trigonal Sn6Cu5Co (P-3m1), +1% uniaxial strain along [1-100] by r²SCAN+rVV10 -> electronic DOS in a window of about ±0.4 eV centered on the Fermi energy 0.426 states/eV per atom
β-Co, spins alternating (111) planes by PBEsol -> electronic DOS in a window of about ±0.4 eV centered on the Fermi energy 2.164 states/eV per atom, maximum spin magnetic moment on a single atom 0.000 μ_B, energy relative to the ferromagnetically initialized state 128.9 meV per Co atom; vs experimental value: Co (cubic close-packed (fcc), nanocrystalline, Fm-3m): ordered moment = 1.8 μB (film, 21.6 nm, for Co, 300 K, SQUID magnetometry)
PbSi2Ge3 (C222) by PBE -> electronic DOS in a window of about ±0.4 eV centered on the Fermi energy 0.084 states/eV per atom
monoclinic Ta5Hf2N7 (C2/m) by PBE -> electronic DOS in a window of about ±0.4 eV centered on the Fermi energy 0.355 states/eV per atom
tetragonal SnInAg9Sb (P4mm) by PBEsol -> electronic DOS in a window of about ±0.4 eV centered on the Fermi energy 0.315 states/eV per atom
Re2WTiTe8 (Pm) by rev-vdW-DF2 -> electronic DOS in a window of about ±0.4 eV centered on the Fermi energy 0.453 states/eV per atom
BiGaSe2Te (P3m1) by r²SCAN -> electronic DOS in a window of about ±0.4 eV centered on the Fermi energy 0.192 states/eV per atom
rock salt LaS by PBEsol -> electronic DOS in a window of about ±0.4 eV centered on the Fermi energy 0.528 states/eV per atom, maximum phonon frequency at Γ (simulation cell) 268.5 cm⁻¹
tetragonal In3Co (P42/mnm) by PBEsol -> electronic DOS in a window of about ±0.4 eV centered on the Fermi energy 0.449 states/eV per atom
orthorhombic NiO (Cmc21) by PBEsol -> electronic DOS in a window of about ±0.4 eV centered on the Fermi energy 1.087 states/eV per atom, maximum spin magnetic moment on a single atom 0.760 μ_B; vs experimental value: NiO (rock salt, Fm-3m): ordered moment = 1.8 μB (for Ni, approximate)
orthorhombic MoTiSe4 (Pmma), at 3 GPa by r²SCAN+rVV10 -> electronic DOS in a window of about ±0.4 eV centered on the Fermi energy 0.517 states/eV per atom
orthorhombic ordered Zr0.375Ti0.625Si (Pmm2), at 2 GPa by r²SCAN -> electronic DOS in a window of about ±0.4 eV centered on the Fermi energy 0.516 states/eV per atom
orthorhombic W3NbS8 (Imm2) by LDA -> electronic DOS in a window of about ±0.4 eV centered on the Fermi energy 0.266 states/eV per atom
monoclinic MoTaHfC3 (C2/c) by optB88-vdW -> electronic DOS in a window of about ±0.4 eV centered on the Fermi energy 0.404 states/eV per atom
trigonal Ge3Ta5C5Sn3 (P3m1), at 8 GPa by LAK -> electronic DOS in a window of about ±0.4 eV centered on the Fermi energy 0.453 states/eV per atom
monoclinic VZr5N6 (C2/m) by optB88-vdW -> electronic DOS in a window of about ±0.4 eV centered on the Fermi energy 0.360 states/eV per atom, degree of spin polarisation around E_F 8.11 %, maximum spin magnetic moment on a single atom 1.728 μ_B
monoclinic VHfS4 (C2/m), spins ferromagnetic by PBE+D3(BJ) -> electronic DOS in a window of about ±0.4 eV centered on the Fermi energy 0.491 states/eV per atom, degree of spin polarisation around E_F 69.46 %, maximum spin magnetic moment on a single atom 1.016 μ_B
Hf2ZrNbO8 (P-4m2) by PBE (remark: doubtful) -> electronic DOS in a window of about ±0.4 eV centered on the Fermi energy 0.263 states/eV per atom
monoclinic VWO4 (P21/c), spins ferromagnetic by PBE -> electronic DOS in a window of about ±0.4 eV centered on the Fermi energy 0.551 states/eV per atom, degree of spin polarisation around E_F 28.11 %, maximum spin magnetic moment on a single atom 1.831 μ_B
orthorhombic VLaLiAs2 (Pmmm), spins ferromagnetic by r²SCAN -> electronic DOS in a window of about ±0.4 eV centered on the Fermi energy 0.461 states/eV per atom, degree of spin polarisation around E_F 20.86 %, maximum spin magnetic moment on a single atom 2.107 μ_B
orthorhombic Ti2CN (Cmmm), +3% shear strain between [100] and [010] by PBEsol -> electronic DOS in a window of about ±0.4 eV centered on the Fermi energy 0.308 states/eV per atom
Sc5Sn3 (P63/mcm), on the lattice of Ti5Sn3 by PBEsol -> electronic DOS in a window of about ±0.4 eV centered on the Fermi energy 0.753 states/eV per atom
trigonal MoTiSSe3 (P3m1) by GFN1-xTB (tight binding) (remark: doubtful: it relaxed to a cell whose proportions differ from the given one's by over 8%) -> electronic DOS in a window of about ±0.4 eV centered on the Fermi energy 0.483 states/eV per atom
MnGa4 (Im-3m), -1.5% uniaxial strain along [111] by PBE (remark: doubtful) -> electronic DOS in a window of about ±0.4 eV centered on the Fermi energy 0.351 states/eV per atom